First-principles data

Q: What does HSE12 give for Cu7Ru (P4/mmm, no. 123)?
A: The atomic volume is 12.2 Å3/atom.

Task: estimate the r²SCAN result for Ga2Al2N3As (Cm).
Answer: atomic volume 13.5 Å3/atom

Q: What does r²SCAN give for barium aluminum tantalate (Ba2AlTaO6) (Fm-3m, no. 225) (under uniaxial strain of +1.5% in the [001] direction)?
A: The atomic volume is 12.7 Å3/atom.

Measurements on FeCo (Pm-3m) find a volume of 11.66 Å³/atom (diffraction).
Q: What does r²SCAN give for L10 FeCo?
A: The atomic volume is 11.2 Å3/atom.